Ca₂IN in #194, La_Ca, 1/16 substitution / DFT (r2SCAN) / length of lattice vector a: 3.813 Å / unit-cell parameter c: 14.57 Å / average of the 3 shortest interatomic distances from the doping site: 2.472 Å / change in average atomic volume: 0.832 %
Co₂Mg₃Y₄ in #10 / DFT (r2SCAN) / length of lattice vector a: 7.530 Å / cell length b: 3.690 Å / unit-cell parameter c: 8.244 Å / density: 4.215 g cm⁻³ / average nearest-neighbor distance: 2.763 Å / ∠(a, c) of the conventional cell: 110.0 °
Ag₆AlGa in #123 / DFT (r2SCAN) / length of lattice vector a: 4.059 Å / unit-cell parameter c: 8.147 Å
HfNbCoSi2 in C2/m, Ga substituting for Si (next to 3 Co, 4 Hf, 1 Nb and 1 Si), 1 in 12 / DFT (r2SCAN) / length of lattice vector a: 9.607 Å / cell length b: 3.842 Å / unit-cell parameter c: 9.192 Å / average of the 9 shortest interatomic distances from the doping site: 2.593 Å / change in average atomic volume: 0.717 %
AsCuO₄Pb in #2 / DFT (r2SCAN) / length of lattice vector a: 4.866 Å / cell length b: 5.845 Å / unit-cell parameter c: 7.989 Å / density: 6.340 g cm⁻³ / average nearest-neighbor distance: 1.811 Å / minimum interatomic distance: 1.682 Å
NaBS2 in R-3c, O substituting for S (2-fold site), 1 in 24 / hybrid DFT (HSE06) / length of lattice vector a: 15.16 Å / unit-cell parameter c: 7.564 Å / average of the 2 shortest interatomic distances from the doping site: 1.371 Å / change in average atomic volume: -0.911 %
Mg₃Pt₁₂W in #123 / DFT (r2SCAN) / length of lattice vector a: 3.937 Å / unit-cell parameter c: 15.68 Å
Ba₂LaO₆Ru in #2, Sc_Ba, 1/6 substitution / DFT (r2SCAN) (remark: not the ground state) / length of lattice vector a: 5.930 Å / cell length b: 6.044 Å / unit-cell parameter c: 6.047 Å / average of the 12 shortest interatomic distances from the doping site: 2.879 Å / change in average atomic volume: -3.390 %
scandium monoselenide in #187, Br_Se, 1/18 substitution / DFT (r2SCAN) / length of lattice vector a: 3.662 Å / unit-cell parameter c: 3.559 Å / average of the 6 shortest interatomic distances from the doping site: 2.846 Å / change in average atomic volume: 0.159 %
orthorhombic copper(II) selenide / DFT (PBEsol) / length of lattice vector a: 3.874 Å / cell length b: 6.995 Å / unit-cell parameter c: 16.86 Å
KTe₂Tl in #140 / DFT (r2SCAN) / length of lattice vector a: 8.735 Å / unit-cell parameter c: 7.508 Å
MgRu2Ge2 in P4/mbm, Fe substituting for Ru, 1 in 12 / DFT (r2SCAN) / length of lattice vector a: 7.105 Å / unit-cell parameter c: 2.916 Å / average of the 6 shortest interatomic distances from the doping site: 2.470 Å / change in average atomic volume: -0.894 %
O₁₀SrV₄ in #2 / DFT (r2SCAN) / length of lattice vector a: 6.114 Å / cell length b: 7.329 Å / unit-cell parameter c: 8.968 Å
copper(I) hexafluoroantimonate in #163, Ag_Cu, 1/6 substitution / DFT (r2SCAN) / length of lattice vector a: 5.199 Å / unit-cell parameter c: 9.853 Å / average of the 6 shortest interatomic distances from the doping site: 2.372 Å / change in average atomic volume: 2.644 %
Mg₂RhSr in #63, In_Mg, 1/16 substitution / DFT (r2SCAN) / length of lattice vector a: 4.337 Å / cell length b: 11.23 Å / unit-cell parameter c: 8.027 Å / average of the 6 shortest interatomic distances from the doping site: 2.904 Å / change in average atomic volume: -0.144 %
ZrS3, sheet / DFT (r2SCAN) / length of lattice vector a: 3.648 Å / cell length b: 5.184 Å / average nearest-neighbor distance: 2.335 Å / vertical height h between the lowest and highest atoms: 5.907 Å / avg. distance from Zr to its 8 NNs: 2.647 Å
Al₃Ca₂Ga₄Zn in #115 / DFT (r2SCAN) / length of lattice vector a: 4.255 Å / unit-cell parameter c: 10.91 Å
CaO₄Ti₂ in #63, P_O (next to 2 Ca and 3 Ti), 1/24 substitution / DFT (r2SCAN) / length of lattice vector a: 3.102 Å / cell length b: 9.765 Å / unit-cell parameter c: 10.20 Å / average of the 5 shortest interatomic distances from the doping site: 2.392 Å / change in average atomic volume: 3.326 %
hafnium lead carbide MAX phase / DFT (r2SCAN) / length of lattice vector a: 3.369 Å / unit-cell parameter c: 14.61 Å / density: 13.33 g cm⁻³ / average nearest-neighbor distance: 2.495 Å / minimum interatomic distance: 2.282 Å [expt.: a = 3.358 Å (powder)]
Al₈YZr₃ in #156, Ti_Zr (next to 12 Al, 3 Y and 1 Zr), 16.7% Ti doping / DFT (r2SCAN) / length of lattice vector a: 5.307 Å / unit-cell parameter c: 8.861 Å / average of the 16 shortest interatomic distances from the doping site: 3.171 Å / change in average atomic volume: -1.028 %
chalcopyrite Sb₂SiZn, As_Sb, 1/32 substitution / DFT (r2SCAN) / length of lattice vector a: 6.050 Å / unit-cell parameter c: 11.91 Å / average of the 4 shortest interatomic distances from the doping site: 2.458 Å / change in average atomic volume: -0.727 %
Cu₇Sn in #225, Sb_Sn, 1/4 substitution / DFT (r2SCAN) / length of lattice vector a: 7.424 Å / average of the 12 shortest interatomic distances from the doping site: 2.629 Å / change in average atomic volume: 0.145 %
Co₃GaMg₂ in #194 / DFT (PBEsol) / length of lattice vector a: 4.869 Å / unit-cell parameter c: 7.842 Å / density: 6.087 g cm⁻³ / average nearest-neighbor distance: 2.520 Å / minimum interatomic distance: 2.345 Å
LaPtBN in P4/nmm / DFT (r2SCAN) / length of lattice vector a: 3.838 Å / unit-cell parameter c: 7.859 Å [expt.: a = 3.824 Å]
NaCl-type cadmium sulfide, Pd_Cd, 1/27 substitution / DFT (r2SCAN) / length of lattice vector a: 5.454 Å / average of the 6 shortest interatomic distances from the doping site: 2.631 Å / change in average atomic volume: 0.011 %
CrNb in #221 / DFT (r2SCAN) / length of lattice vector a: 3.086 Å / density: 8.189 g cm⁻³ / average nearest-neighbor distance: 2.672 Å / minimum interatomic distance: 2.672 Å
antiferrodistortive strontium titanate, W_Ti, 1/8 substitution / DFT (r2SCAN) / length of lattice vector a: 5.534 Å / unit-cell parameter c: 7.854 Å / average of the 6 shortest interatomic distances from the doping site: 1.934 Å / change in average atomic volume: 0.936 %
AsNbO₄ in #2 / HSE06+D3 / length of lattice vector a: 5.099 Å / cell length b: 5.096 Å / unit-cell parameter c: 6.948 Å / density: 4.626 g cm⁻³ / average nearest-neighbor distance: 1.811 Å / mean layer spacing: 6.550 Å
SrCo4Ge6 in I-42m / DFT (r2SCAN) / length of lattice vector a: 6.317 Å / unit-cell parameter c: 8.528 Å / density: 7.409 g cm⁻³ / average nearest-neighbor distance: 2.394 Å / minimum interatomic distance: 2.290 Å
Ge₅Mo₃Si₃V in #6, Al_Ge (site 1 of 5), 1/10 substitution / DFT (r2SCAN) / length of lattice vector a: 6.250 Å / cell length b: 3.353 Å / unit-cell parameter c: 8.560 Å / average of the 10 shortest interatomic distances from the doping site: 2.750 Å / change in average atomic volume: 0.054 %
orthorhombic barium titanate / hybrid DFT (HSE06) / length of lattice vector a: 3.941 Å / cell length b: 5.709 Å / unit-cell parameter c: 5.751 Å [expt.: a = 3.99, b = 5.669, c = 5.682 Å (diffraction, on the paper's own axes)]
O₂Zr₃ in #167 / DFT (r2SCAN) / length of lattice vector a: 5.604 Å / unit-cell parameter c: 15.86 Å / density: 7.061 g cm⁻³ / average nearest-neighbor distance: 2.257 Å / minimum interatomic distance: 2.257 Å